DFT results

In4GaPSb4 (R3m) by r2SCAN meta-GGA -> lowest zone-center optical phonon frequency (negative if imaginary) 27.35 cm-1
O8PbSi2Sn (P2/m) by DFT-LDA -> hole effective mass (harmonic mean over directions) 1.501 m_e
InBNAs (Amm2) by HSE06+D3(BJ) -> calculated energy band gap 1.9 eV
hafnium tungsten niobium silicide HfW2NbSi4 (Pm) by DFT (PBEsol) (remark: without LO-TO splitting) -> maximum zone-center phonon frequency (no LO-TO splitting) 431 cm-1
S2Se4W2Zr (P-3m1) by rVV10 -> calculated energy band gap 0.0 eV
TiSiC2 (P-4m2) by r2SCAN meta-GGA -> conduction-band effective mass 0.52 m_e
yttrium tantalum oxide YTaO4 (Cmc21) by MACE-MPA-0+D3(BJ) (machine-learned potential) -> atomic volume 13 Å³/atom [experimental value: YTaO4 (P2/c): volume = 12.22 Å³/atom (diffraction)]
manganese indium germanide Mn2InGe (I4mm) by r2SCAN+rVV10 -> heat of formation 0.0 eV atom⁻¹